Ba2LaZrO6 (C2/m)
functional: r2SCAN
cell volume per atom: 17 Å3/atom

KTlO (R-3m)
functional: r2SCAN+D3(BJ)
cell volume per atom: 23 Å3/atom
experiment: KTlO (C2/m): volume 23.41 Å³/atom (diffraction)

Hg3ZnS3Te (R3m)
functional: r2SCAN
cell volume per atom: 26 Å3/atom

CaMgS2 (P4/mmm)
functional: r2SCAN
cell volume per atom: 21 Å3/atom